Calculated properties

* ordered Sn₀.₅Ge₀.₅O₂ [No. 113]: PBEsol crystallographic density Dx 6.554 g/cc, mean nearest-neighbour distance 1.927 Å, length of lattice vector a 4.599 Å, cell parameter along the c axis 6.117 Å, Sn-site bond length averaged over the 6 nearest neighbours 2.053 Å
* ordered Hg₀.₅Zn₀.₅S [No. 156], +1% isotropic strain within the (101̄0) plane: PET-OMAD-S+D3(BJ) (machine-learned potential) (remark: without LO-TO splitting) top zone-centre optical mode 334 cm⁻¹
* Hf₂Zr₂NbN₅ [No. 160]: SevenNet-0 (machine-learned potential) cell volume per atom 11.8 Å³/atom
* cubic perovskite potassium lead tribromide: PBEsol mh* (harmonic average over directions) 0.126 m₀
* FeCoB₂ [No. 38]: LDA (remark: doubtful) formation energy -0.51 eV per atom
* Mo3Ni3Ge2Si [P-6]: PET-OMat-S (machine-learned potential) formation energy -0.26 eV per atom
* PtNi3Si4 [P4/mmm]: r²SCAN cell volume per atom 11.8 Å³/atom
* Cs₄HgCdTe₂ [No. 166], under biaxial strain of +2% in the (0001) plane, other dimensions fixed: PBE (remark: doubtful: the k-points may have missed a band edge, or a crossing of bands) CBM effective mass 0.35 m₀
* B2 AlRu [Pm-3m]: revPBE cell volume per atom 13.7 Å³/atom; vs experiment: volume 13.39 Å³/atom (diffraction)
* AgI [Fm-3m], +1.6% biaxial strain in the (001) plane, other dimensions held: PBEsol calculated energy gap 0.39 eV; vs experiment: unstrained AgI (phase not stated): band gap 2.82 eV
* ordered AlP₀.₂₅As₀.₇₅ [No. 25]: PBEsol formation energy -0.46 eV per atom
* BC2N [P2221], at 6 GPa: PBE static εr 6.7